{"formula": "ZnMg3Se3S", "sg": "Cm", "xc": "DFT (r2SCAN)", "mean interatomic distance between selenium and its 4 nearest neighbouring atoms [angstrom]": 2.533, "mean interatomic distance between sulfur and its 4 nearest neighbouring atoms [angstrom]": 2.453}
{"formula": "WSiC2", "sg": "P3m1", "xc": "DFT (r2SCAN)", "mean density of states in a window of roughly ±0.4 eV centred on EF [states/eV per atom]": 0.276}
{"formula": "Li2AgCl3", "sg": "Immm", "case": "(010) surface, 13.1 Å film", "xc": "PW91", "remark": "doubtful: it includes the strain energy of another functional's geometry", "surface formation energy [J m⁻²]": 0.08}
{"formula": "Fe", "case": "(001) film, about 14 Å thick, with Co for the outermost Fe", "xc": "DFT-PBEsol", "remark": "doubtful", "electron work function [eV]": 4.73}
{"formula": "LiC", "sg": "Immm", "case": "C-site B, (100)-oriented, in-plane biaxial strain of -1.5%, 1 of 16 sites doped", "xc": "mBJ", "maximum site-projected spin moment [μB]": 0.613}
{"formula": "ordered Ga0.2Al0.8As (100) surface", "sg": "I-4", "case": "13.5 Å thin film", "xc": "hybrid DFT (HSE06)", "VBM depth below vacuum [eV]": 5.30}
{"formula": "SnO2", "sg": "P42/nmc", "xc": "DFT-PBEsol", "highest Gamma-point phonon wavenumber of the calculated cell [cm-1]": 683.1}
{"formula": "In2TeSe", "sg": "Cm", "case": "sheet, 1 layer", "xc": "HSE06@PBE", "calculated bandgap energy [eV]": 2.09}
{"formula": "MnP-type NiGe (100) surface", "case": "8.1 Å thin film", "xc": "DFT (LDA)", "calculated bandgap energy [eV]": 0.00}
{"formula": "AlInAsSb (11-20) surface", "sg": "R3m", "case": "5.8 Å thin film", "xc": "DFT (LDA)", "remark": "doubtful: it includes the strain energy of another functional's geometry", "surface formation energy [J m⁻²]": 0.65}
{"formula": "ordered Cd0.5Zn0.5S (10-10) surface", "sg": "P63mc", "case": "6.9 Å thin film", "xc": "hybrid DFT (HSE06)", "calculated bandgap energy [eV]": 2.51}
{"formula": "MnP-type VAs", "xc": "DFT-PBE", "ΔHf [eV atom⁻¹]": -0.50}
{"formula": "CdMg2O3 (010) surface", "sg": "Immm", "case": "6.7 Å thin film", "xc": "revPBE", "electron affinity (EA) [eV]": 2.86}
{"formula": "CdNaSb", "sg": "Pnma", "case": "Cd-site In, 1 of 8 replaced", "xc": "rVV10", "remark": "doubtful: it includes the strain energy of another functional's geometry", "ΔE_sub [eV]": 0.37}
{"formula": "ReNbSi", "sg": "P31m", "case": "neutral Si vacancy defect (6-fold site), 27-atom cell, μi = μi(pure element)", "xc": "LAK", "remark": "doubtful: it includes the strain energy of another functional's geometry", "formation energy E_f [eV]": 1.31}
{"formula": "Se5S4", "sg": "P1", "xc": "r2SCAN+rVV10", "remark": "doubtful: it includes the strain energy of another functional's geometry", "alloy formation energy referenced to the P3221 phases of selenium and sulfur [meV per atom]": 35.97}
{"formula": "half-Heusler FeNbSb (110) surface", "case": "12.6 Å thin film", "xc": "PBEsol+U", "remark": "doubtful: it includes the strain energy of another functional's geometry", "surface formation energy [J m⁻²]": 2.19}
{"formula": "AlIn2Ga3P6", "sg": "Cm", "xc": "DFT-PBE", "remark": "doubtful: it includes the strain energy of another functional's geometry", "ΔHf [eV atom⁻¹]": -0.26}
{"formula": "MgGaAlS4", "sg": "R3m", "case": "two-dimensional structure, layer count 2", "xc": "vdW-DF-C09", "remark": "doubtful", "electron work function [eV]": 7.23}
{"formula": "In3PAsSb (100) surface", "sg": "Imm2", "case": "6.5 Å thin film", "xc": "hybrid DFT (HSE06)", "calculated bandgap energy [eV]": 0.75}
{"formula": "NbTaHf2C4", "sg": "C2/m", "case": "Hf-site Y (site 3 of 3), Y doping level: 25%", "xc": "optB86b-vdW", "mean density of states in a window of roughly ±0.4 eV centred on EF [states/eV per atom]": 0.282}
{"formula": "NbHf3S8", "sg": "P2/m", "case": "neutral Hf vacancy defect (site 1 of 3), 24-atom cell, μi = μi(pure element)", "xc": "MACE-MPA-0 (machine-learned potential)", "remark": "doubtful: it includes the strain energy of another functional's geometry", "formation energy E_f [eV]": 8.44}
{"formula": "Rh3Pb2Se2", "sg": "R-3m", "case": "Al substituting for Pb (6-fold site), 1 in 8", "xc": "DFT-PBEsol", "mean density of states in a window of roughly ±0.4 eV centred on EF [states/eV per atom]": 0.458}
{"formula": "BiTlSeTe (11-20) surface", "sg": "R3m", "case": "4.4 Å thin film", "xc": "DFT-PBE", "surface formation energy [J m⁻²]": 0.20}
{"formula": "ordered In0.4Ga0.6Sb", "sg": "P1", "case": "neutral Ga vacancy defect (site 2 of 3), simulation box of 30 atoms", "xc": "DFT-PBE", "remark": "doubtful: the moment doesn't fit the electron count, so bands are partly filled on this k-mesh", "calculated electronic gap between occupied and empty levels [eV]": 0.000}
{"formula": "Pd6NiPtGe4Si4", "sg": "Cm", "xc": "DFT-PBEsol", "V/N [A^3/atom]": 14.9}
{"formula": "SnPbS2 (11-20) surface", "sg": "R-3m", "case": "6.3 Å thin film", "xc": "HSEsol", "electron work function [eV]": 4.19, "measured": "Sn0.5Pb0.5S (alloy, orthorhombic layered (SnS type), Pnma): work function = 4.2 eV (film, (100) face, UPS)"}
{"formula": "3R-WS2", "case": "two-dimensional structure, 1L", "xc": "vdW-DF-cx", "electron affinity (EA) [eV]": 3.83}
{"formula": "MoTiP2", "sg": "Imm2", "xc": "SevenNet-l3i5 (machine-learned potential)", "bulk modulus [GPa]": 165}
{"formula": "orthorhombic PdS2", "sg": "Pbca", "case": "two-dimensional structure, layer count 2", "xc": "rVV10", "cleavage energy [J m⁻²]": 0.51}
{"formula": "YVRu2", "sg": "P4/mmm", "case": "(110) surface, 4.4 Å film", "xc": "SevenNet-0 (machine-learned potential)", "surface formation energy [J m⁻²]": 1.20}
{"formula": "WTaO4", "sg": "Cmmm", "xc": "DFT-PBEsol", "remark": "doubtful: the cell's symmetry or starting geometry may have kept it from a lower structure", "mean density of states in a window of roughly ±0.4 eV centred on EF [states/eV per atom]": 0.402}